Simulation summary

* lead telluride, film, in (010) orientation,, roughly 8 Å in thickness, outermost Te sites occupied by S: HSEsol ionization energy 5.16 eV
* Pb3Se2Te in I4/mmm, (110) surface, 6.2 Å film: PBE0@PBE ionization energy 4.90 eV
* BaSrZrTiO6(100) slab in I-4, film thickness 11.4 Å: GGA-PBEsol ionization energy 6.06 eV
* zinc-blende tin carbide(110) slab, film thickness: 5.3 Å, termination: H: HSE06+D3(BJ) ionization energy 5.20 eV
* lithium copper sulfide (LiCuS2) in Pnnm, (100) facet, film thickness 5.8 Å: GGA-PBE ionization energy 6.48 eV
* orthorhombic tridymite (silica) in C2221, (110) facet, film thickness 13.2 Å: LDA ionization energy 6.42 eV; vs measured: SiO2 (amorphous): ionisation energy = 9.4 eV
* wurtzite ZnS in P63mc, (10-10) surface, 16.7 Å film: LAK ionization energy 6.41 eV; vs measured: ZnS (phase not stated): ionisation energy = 7.5 eV (photothreshold)
* hexagonal lithium peroxide(11-20) slab in P63/mmc, film thickness 4.7 Å: GGA-PBE ionization energy 4.42 eV
* tin disulfide(001) slab in Fd-3m, film thickness 7.9 Å: PW91 ionization energy 6.05 eV; vs measured: SnS2 (2H polytype, hexagonal layered, P-3m1): ionisation energy = 6.44 eV (single crystal, (001) face, 300 K, XPS valence band and secondary electron cut-off)
* cadmium mercury sulfide (CdHgS2), film, in (11-20) orientation,, roughly 8 Å in thickness, outermost S sites occupied by Te: revPBE ionization energy 5.30 eV
* chromium niobate(110) slab in I41md, film thickness 9.4 Å: GGA-PBE ionization energy 6.00 eV
* lithium palladium oxide (Li2PdO2) in Immm, (010) facet, film thickness 3.8 Å: GGA-PBE ionization energy 3.81 eV